AM05 run on RuCuAl4 (P4/mmm), neutral vacancy on the aluminum sublattice (V(Al)), 24 atoms per supercell finished: average DOS within approximately ±0.4 eV of the Fermi level = 0.367 states/eV per atom
PBEsol+D3(BJ) run on ordered Cd0.75Hg0.25Te (Cm) (remark: doubtful: it includes the strain energy of another functional's geometry) finished: formation energy = -0.21 eV/atom
LDA (VWN) run on gamma-indium(II) selenide, nanosheet, 2L finished: theoretical E_gap = 0.87 eV [measured: InSe (gamma, layered, R3m): optical gap 1.9 eV (few layers, 2 layers, photoluminescence)]
RPBE run on rock-salt HfN (Fm-3m), (001) surface, 6.8 Å film finished: average DOS within approximately ±0.2 eV of the Fermi level = 0.305 states/eV per atom
DFT (PBE) run on ordered GaAl0.5In0.5O3 (R3), neutral gallium-on-indium antisite (Ga(In)), 40 atoms per supercell finished: average outward breathing displacement of the defect's nearest neighbours = -0.109 Å, maximum atomic displacement in the host lattice = 0.151 Å
DFT (LDA) run on InS (indium(II) sulfide) (P63/mmc), nanosheet, 2L finished: valence band maximum below the vacuum level = 6.25 eV
LDA+SOC run on ordered GaSb0.75P0.25 (P-43m) finished: average DOS within approximately ±0.4 eV of the Fermi level = 0.053 states/eV per atom
PBEsol0 run on Sn3PtSe8 (P2/m), neutral vacancy on the selenium sublattice (V(Se)) (site 3 of 4), 24 atoms per supercell finished: theoretical widest band gap in the vicinity of the Fermi level = 1.583 eV, theoretical E_LUMO − E_HOMO = 1.583 eV
DFT (PBE) run on GaNbSi2 (P21), (001) surface, 15.0 Å film (remark: doubtful: it includes the strain energy of another functional's geometry) finished: E_surf = 0.70 J m⁻²
MACE-MPA-0 (machine-learned potential) run on InAlNSb (11-20) surface (P3m1), 3.9-Å-thick slab finished: E_surf = 0.26 J m⁻²
SevenNet-0+D3(BJ) (machine-learned potential) run on ordered GaP0.25As0.75 (R3m), silicon replacing gallium (Si(Ga)) (site 4 of 4), -0.5% biaxial strain in the (0001) plane (cubic {111}), 1 in 16 substituted finished: substitution energy E_sub = 0.49 eV
PET-MAD-S 1.6 (machine-learned potential) run on In2SbAs (Cm), (010) surface, 13.4 Å film finished: E_surf = 0.49 J m⁻²
DFT (PBE) run on Al2InP2As (Cm) finished: average distance from In to its 4 nearest neighbors = 2.573 Å, average distance from Al to its 4 nearest neighbors = 2.435 Å
DFT (PBE) run on SrMgSeTe (11-20) surface (R3m), 8.7-Å-thick slab finished: theoretical minimum direct band gap = 1.828 eV
DFT (PBEsol) run on w-boron nitride finished: average volume per atom = 5.9 Å³ per atom [measured: BN (F-43m): volume 5.91 Å³/atom (diffraction)]
PBE+D3(BJ) run on LiGaCl4 (C2/m), sheet, 2 layers finished: theoretical minimum direct band gap = 3.241 eV
HSE06@PBE run on alpha-gallia (0001) surface (R-3c), 11.2-Å-thick slab finished: theoretical minimum direct band gap = 4.563 eV [measured: bulk Ga2O3 (α (corundum), R-3c): smallest direct gap 5.3 eV]
DFT (PBEsol) run on CsPbBrCl2 perovskite (P4/mmm) finished: theoretical E_gap = 1.45 eV [measured: CsPbBrCl2 (alloy, Pnma): band gap 2.88 eV]
DFT (r2SCAN) run on RbFeS2 (C2/c), (001) surface, 7.2 Å film finished: magnetic moment per atom = 0.75 μB per atom
DFT (PBEsol) run on NiCu3 (Pmmm), (110) surface, 6.1 Å film finished: E_surf = 1.77 J m⁻²
PBE+D3(BJ) run on W2MoS6 (Cm), nanosheet, 2L (remark: doubtful) finished: valence band maximum below the vacuum level = 5.26 eV
DFT (PBEsol) run on Hf4CN3 (Pm-3m), neutral Hf vacancy (next to 2 C and 4 N), 32-atom cell finished: average DOS within approximately ±0.4 eV of the Fermi level = 0.220 states/eV per atom
SevenNet-0 (machine-learned potential) run on TaSi2 (tantalum disilicide) (I4/mmm) finished: average volume per atom = 15.0 Å³ per atom [measured: TaSi2 (P6422): volume 14.47 Å³/atom (diffraction)]
MACE-MPA-0 (machine-learned potential) run on TiTaAl4 (0 1 0) surface (Amm2), 3.9-Å-thick slab finished: E_surf = 1.81 J m⁻²